ZrSi [Cmmm] by PET-OMAD-S (machine-learned potential) -> cell volume per atom 17 Å3/atom; vs expt.: ZrSi (Cmcm): volume = 17.49 Å³/atom (diffraction)
ZrVSiGe [Pmm2, No. 25], under biaxial strain of +1.2% in the (001) plane by MACE-MPA-0 (machine-learned potential) (remark: doubtful: it relaxed to a cell whose proportions differ from the given one's by over 8%) -> cell volume per atom 17 Å3/atom
Ti<sub>3</sub>Nb<sub>2</sub>Al<sub>3</sub> intermetallic [P6<sub>3</sub>/mcm, No. 193], (10-10) in-plane biaxial strain of +1.5%, no out-of-plane cell relaxation by DFT (PBEsol) -> DOS within ~0.4 eV of E<sub>F</sub> 0.905 states/eV per atom, energy difference ΔE with respect to the unstrained lattice 5.176 meV/atom, half-trace of the in-plane stress tensor (compression negative) 3.745 GPa
BeTeO<sub>4</sub> [I-4, No. 82] by r2SCAN meta-GGA -> ΔH<sub>f</sub> -1.5 eV per atom